DFT results

As measured, AlO(OH) (Pnma) has a shear modulus of 117.2 GPa (by Brillouin spectroscopy, on a single crystal). Within LAK, alpha-AlO(OH) is found to have a shear modulus (isotropic average) of 119 GPa, an isotropic Young's modulus of 283 GPa, a Poisson's ratio (polycrystalline average) of 0.192, an elastic stiffness constant C11 of 333 GPa, an elastic stiffness constant C12 of 97.9 GPa and an elastic stiffness constant C13 of 70.3 GPa.

In the lab, SrCl2 (Fm-3m) shows a shear modulus of 14.34 GPa (fluorite, single crystal, 300 K, isotropic Hill average from single-crystal elastic constants, ultrasonic pulse), a Poisson's ratio of 0.327 (fluorite, single crystal, 298 K, isotropic Hill average from single-crystal elastic constants, Brillouin scattering), a C11 of 68 GPa (fluorite, single crystal, 300 K, ultrasonic) and a C12 of 16 GPa (fluorite, single crystal, 300 K, ultrasonic). Within PBE, cubic SrCl2 is found to have a shear modulus (isotropic average) of 13.3 GPa, an isotropic Young's modulus of 35.2 GPa, a Poisson's ratio (polycrystalline average) of 0.326, an elastic stiffness constant C11 of 66.9 GPa, an elastic stiffness constant C12 of 17.1 GPa and an elastic stiffness constant C13 of 17.1 GPa.